Simulation summary

rhombohedral TlGaF6 (R-3)
functional: DFT (PBEsol)
B_0: 28 GPa

YGaGe (P63/mmc)
functional: DFT (PBEsol)
B_0: 80 GPa

MgIn2SiN4 (I-42m)
functional: r2SCAN meta-GGA
B_0: 161 GPa

trigonal Bi2ZrTi3P2 (P3m1), in the unit cell of Hf3ZrBi2P2
functional: DFT (PBEsol)
B_0: 72 GPa

cubic CoMo (Pm-3m), in the unit cell of TiCo
functional: r2SCAN meta-GGA
B_0: 247 GPa

monoclinic PdCaGe (P21/c)
functional: DFT (PBEsol)
B_0: 67 GPa

orthorhombic Ni6CoFe (Pmm2)
functional: MEAM (force field)
B_0: 185 GPa

CoNi5Al (I4mm)
functional: PET-OMat-S (machine-learned potential)
B_0: 186 GPa

hexagonal radium oxide (P63mc)
functional: PET-MAD-S 1.6 (machine-learned potential)
B_0: 43 GPa

cubic Hf4BN3 (Pm-3m)
functional: vdW-DF3-opt1
B_0: 258 GPa

hexagonal CuNi5 (P-6m2)
functional: EAM (force field)
B_0: 147 GPa

Ca2AgBiS4 (P2/m), on the lattice of Ca2AgBiSe4
functional: PET-MAD-S 1.6 (machine-learned potential)
B_0: 39 GPa

rhombohedral SnSc2CdO6 (R3)
functional: SevenNet-l3i5 (machine-learned potential)
B_0: 154 GPa

orthorhombic Cu2GeSeTe2 (Cmc21)
functional: SevenNet-0 (machine-learned potential)
B_0: 47 GPa

rhombohedral CeNF (R-3m), in the unit cell of ThNF
functional: SevenNet-0 (machine-learned potential)
B_0: 41 GPa

NaCl-type gallium telluride
functional: DFT-LDA
B_0: 61 GPa
lab value: GaTe (C2/m): bulk modulus = 30 GPa (lattice constants under pressure)

Co3Ni (P4/mmm)
functional: DFT (PBEsol)
B_0: 238 GPa

hexagonal Zn4Cd6Sr (P-6m2)
functional: DFT (PBEsol)
B_0: 61 GPa

trigonal VNbS2Se2 (P-3m1)
functional: r2SCAN+rVV10
B_0: 42 GPa

hexagonal platinum silicide (P63/mmc)
functional: r2SCAN meta-GGA
B_0: 198 GPa

rhombohedral TlKI2 (R-3m)
functional: DFT (PBEsol)
B_0: 15 GPa

monoclinic In2NaBr3 (C2/m), C2 ordering, 50% unlike pairs
functional: SevenNet-l3i5 (machine-learned potential)
B_0: 13 GPa

cubic Ga12W (Im-3)
functional: DFT (PBEsol)
B_0: 83 GPa

trigonal Sn2Pd2AgNi (P3m1)
functional: MACE-MPA-0 (machine-learned potential)
B_0: 103 GPa